Task: estimate the PBEsol result for cubic AlGa3P4 [P-43m, cubic] (-3% biaxial strain in the (001) plane) (remark: without LO-TO splitting).
Answer: top zone-centre optical mode 455 cm^-1

Task: estimate the PBE+D3(BJ) result for rock-salt LaS (+2% biaxial strain in the (001) plane) (remark: without LO-TO splitting).
Answer: top zone-centre optical mode 271 cm^-1

Q: What does MACE-MPA-0+D3(BJ) (machine-learned potential) give for monoclinic YInAl2O6 [Cm, monoclinic] (remark: without LO-TO splitting)?
A: The top zone-centre optical mode is 776 cm^-1.

Q: What does PBE give for trigonal WNb2 [P-3m1, trigonal] (+1% biaxial strain in the (0001) plane) (remark: without LO-TO splitting)?
A: The top zone-centre optical mode is 212 cm^-1.

Q: What does PBE give for tetragonal Zn2SeS [P-4m2, tetragonal] (+2% biaxial strain in the (001) plane) (remark: without LO-TO splitting)?
A: The top zone-centre optical mode is 292 cm^-1.

Q: What does vdW-DF-C09 give for 1T-HfSe2 [P-3m1, trigonal] (remark: without LO-TO splitting)?
A: The top zone-centre optical mode is 219 cm^-1.

Q: What does PBE give for WC-type NbN (+1% biaxial strain in the (0001) plane) (remark: without LO-TO splitting)?
A: The top zone-centre optical mode is 509 cm^-1.

Task: estimate the PET-OMat-S (machine-learned potential) result for rhombohedral AgNiAsCl [R3m, rhombohedral] (remark: without LO-TO splitting).
Answer: top zone-centre optical mode 247 cm^-1

Task: estimate the PW91 result for β-Sn [I4_1/amd, tetragonal] (+2% biaxial strain in the (001) plane, other dimensions held) (remark: without LO-TO splitting).
Answer: top zone-centre optical mode 104 cm^-1
When unstrained Sn (beta-Sn, body-centred tetragonal, I41/amd) is measured, the highest zone-centre phonon is 125.1 cm⁻¹ (300 K, Raman scattering).

Task: estimate the PBEsol result for hexagonal CaTe [P6_3/mmc, hexagonal] (remark: without LO-TO splitting).
Answer: top zone-centre optical mode 179 cm^-1

Q: What does PBEsol give for Ba2OS [R-3m] (+1% biaxial strain in the (0001) plane) (remark: without LO-TO splitting)?
A: The top zone-centre optical mode is 285 cm^-1.

Task: estimate the PBE result for rhombohedral Sb [R-3m, rhombohedral] (+2% biaxial strain in the (0001) plane, other dimensions held) (remark: without LO-TO splitting).
Answer: top zone-centre optical mode 141 cm^-1
As measured, unstrained Sb (rhombohedral beta-antimony, R-3m) has a highest zone-centre phonon of 150.1 cm⁻¹ (Raman microscopy).

Q: What does SevenNet-0 (machine-learned potential) give for orthorhombic Al3BSb2As2 [Pmm2, orthorhombic] (remark: without LO-TO splitting)?
A: The top zone-centre optical mode is 570 cm^-1.

Q: What does AM05 give for cubic CsI [Pm-3m, cubic] (on the lattice of CsBr) (remark: without LO-TO splitting)?
A: The top zone-centre optical mode is 79 cm^-1.
Experiment gives unstrained CsI (Pm-3m) a highest zone-centre phonon of 63.7 cm⁻¹ (give or take 1.7).

Q: What does PBE give for TiO2-II (-1.5% biaxial strain in the (010) plane) (remark: without LO-TO splitting)?
A: The top zone-centre optical mode is 801 cm^-1.
When unstrained TiO2 (rutile, P42/mnm) is measured, the highest zone-centre phonon is 826 cm⁻¹ (Raman).

Task: estimate the PBE result for monoclinic Mg3ZnO4 [P2_1/m, monoclinic] (remark: without LO-TO splitting).
Answer: top zone-centre optical mode 622 cm^-1

Q: What does PBE+D3(BJ) give for monoclinic SnHgSe2 [Cm, monoclinic] (remark: without LO-TO splitting)?
A: The top zone-centre optical mode is 207 cm^-1.

Q: What does LDA give for Cd3SiTe [Pmmm] (remark: without LO-TO splitting)?
A: The top zone-centre optical mode is 278 cm^-1.

Q: What does PBEsol give for SrHfO3 [Imma] (+1% uniaxial strain along [100], other dimensions held) (remark: without LO-TO splitting)?
A: The top zone-centre optical mode is 810 cm^-1.

Task: estimate the PET-MAD-S 1.6 (machine-learned potential) result for trigonal SrCd2As2 [P-3m1, trigonal] (-2.4% biaxial strain in the (0001) plane) (remark: without LO-TO splitting).
Answer: top zone-centre optical mode 174 cm^-1

Task: estimate the PBE+D4 result for In2CTe [R3m] (+2% biaxial strain in the (0001) plane) (remark: without LO-TO splitting).
Answer: top zone-centre optical mode 486 cm^-1

Task: estimate the SevenNet-0 (machine-learned potential) result for monoclinic In2GaP3 [Cc, monoclinic] (remark: without LO-TO splitting).
Answer: top zone-centre optical mode 339 cm^-1

Task: estimate the PBE result for hexagonal BaLi2 [P6/mmm, hexagonal] (remark: without LO-TO splitting).
Answer: top zone-centre optical mode 281 cm^-1

Q: What does Stillinger-Weber (force field) give for a freestanding sheet of WMoTe4 (+2.4% biaxial strain in its plane) (remark: without LO-TO splitting)?
A: The top zone-centre optical mode is 316 cm^-1.